{"compound": "Zr2Ag", "system": "(001) film, about 12 Å thick, with Ti for the outermost Zr", "method": "r²SCAN", "maximum local spin moment [μ_B]": 1.425}
{"compound": "Cr2I5Cl", "system": "sheet", "method": "WC", "maximum local spin moment [μ_B]": 2.800}
{"compound": "GaMo4S4Se4", "space_group": "Cm", "method": "GGA-PBEsol", "maximum local spin moment [μ_B]": 0.143}
{"compound": "CoV2O6", "space_group": "C2/m", "method": "PBEsol+U", "maximum local spin moment [μ_B]": 2.630, "experiment": "ordered moment 4.77 μB (for Co, 4 K, neutron powder diffraction)"}
{"compound": "Pt4S4TeSe3", "system": "Ga substituting for Pt (next to 3 S and 3 Se) in a sheet, 8.33% Ga", "method": "HSE03", "remark": "doubtful: the k-mesh, or the interpolation on it, may be too coarse", "maximum local spin moment [μ_B]": 0.081}
{"compound": "GeMgMn", "system": "film with its surfaces parallel to the (001) planes, about 13 Å thick", "method": "GGA-PBEsol", "maximum local spin moment [μ_B]": 2.061}
{"compound": "Na2CoSnO4", "space_group": "C2/m", "system": "(010) surface, 4.7 Å film", "method": "r²SCAN", "maximum local spin moment [μ_B]": 2.541}
{"compound": "α-molybdenum trichloride", "system": "free-standing 2D crystal, 1 layer", "method": "GGA-PBEsol", "maximum local spin moment [μ_B]": 0.754}
{"compound": "HfO8Zr3", "space_group": "P-4m2", "system": "substitutional niobium on the zirconium site (Nb_{Zr}) (site 2 of 2), 1 in 12", "method": "GGA-PBEsol", "remark": "doubtful", "maximum local spin moment [μ_B]": 0.429}
{"compound": "HfO8Ti2V", "space_group": "P-1", "method": "GGA-PBEsol", "maximum local spin moment [μ_B]": 0.730, "mixing enthalpy with respect to C2/m Ti3VO8 and C2/m Hf3VO8 [meV/atom]": 13.92}
{"compound": "FeO3Sc", "space_group": "R32", "method": "GGA-PBEsol", "maximum local spin moment [μ_B]": 3.453, "experiment": "FeO3Sc (R3c): ordered moment 3.71 μB (for Fe, 5 K, neutron powder diffraction)"}
{"compound": "Al2O6TiV", "space_group": "R-3", "method": "GGA-PBEsol", "maximum local spin moment [μ_B]": 2.146}
{"compound": "calcium diantimonide", "system": "film with its surfaces parallel to the (010) planes, about 9 Å thick, with Eu for the outermost Ca", "method": "HSE03", "maximum local spin moment [μ_B]": 6.931}
{"compound": "manganese pyrovanadate", "space_group": "C2/m", "method": "r²SCANh", "maximum local spin moment [μ_B]": 3.805, "experiment": "Mn2V2O7 (alpha, triclinic, P-1): ordered moment 5.19 μB (single crystal, for Mn, 4 K, single-crystal neutron diffraction refinement)"}
{"compound": "KO3RbSn2", "space_group": "R-3m", "system": "neutral tin vacancy defect (Vac_{Sn}), 28-atom cell", "method": "DFT-LDA", "maximum local spin moment [μ_B]": 0.002}
{"compound": "Hf3O8Zr", "space_group": "Pmm2", "system": "neutral hafnium vacancy defect (Vac_{Hf}) (site 2 of 2), 24-atom cell", "method": "GGA-PBEsol", "maximum local spin moment [μ_B]": 0.587}
{"compound": "spinel Lu2MnS4", "method": "GGA-PBE", "maximum local spin moment [μ_B]": 4.667}
{"compound": "B1 holmium monosulfide", "method": "HSE", "maximum local spin moment [μ_B]": 3.927}
{"compound": "NbO12SnSr4Ti2", "space_group": "I4/mmm", "method": "GGA-PBE", "maximum local spin moment [μ_B]": 0.181, "mixing enthalpy with respect to P4/mmm Sr2TiSnO6 and P4/mmm Sr2TiNbO6 [meV/atom]": 14.09}
{"compound": "AlInP2", "space_group": "P-4m2", "system": "neutral indium vacancy defect (Vac_{In}), 32-atom cell", "method": "mBJ", "maximum local spin moment [μ_B]": 0.123}
{"compound": "InGaSe2", "system": "Pb substituting for In in a sheet, 1 in 9", "method": "r²SCAN", "maximum local spin moment [μ_B]": 0.169}
{"compound": "CsFeS2", "space_group": "Imm2", "method": "r²SCAN+rVV10", "maximum local spin moment [μ_B]": 3.267}
{"compound": "BiI3-type ferric chloride", "system": "free-standing 2D crystal, 2 layers", "method": "r²SCAN+rVV10", "remark": "not the ground state", "maximum local spin moment [μ_B]": 3.994}
{"compound": "CuCrS2", "space_group": "R3m", "system": "(11-20) surface, 5.2 Å film", "method": "GGA-PBEsol", "maximum local spin moment [μ_B]": 3.006}